Pd₄P [Cmmm, No. 65]
functional: r2SCAN meta-GGA
volume: 15.0 Å3/atom

RbScSiO₄ [I4̄, No. 82]
functional: r2SCAN meta-GGA
volume: 18.7 Å3/atom

ZrWSi [Pnma, No. 62]
functional: r2SCAN meta-GGA
volume: 16.8 Å3/atom

TeO₃ [Im3̄, No. 204]
functional: r2SCAN+rVV10
volume: 12.0 Å3/atom
measured: TeO3 (R-3c): volume 11.27 Å³/atom (diffraction)

Ni₂BeZn [P4/mmm, No. 123]
functional: r2SCAN meta-GGA
volume: 10.1 Å3/atom

Cr₃N₂ [R3̄c, No. 167]
functional: r2SCAN+rVV10
volume: 9.6 Å3/atom

Hg₅Al₂Te₈ [I4̄m2, No. 119]
functional: r2SCAN+rVV10
volume: 33.1 Å3/atom

Ta4NiP [I422]
functional: r2SCAN meta-GGA
volume: 15.4 Å3/atom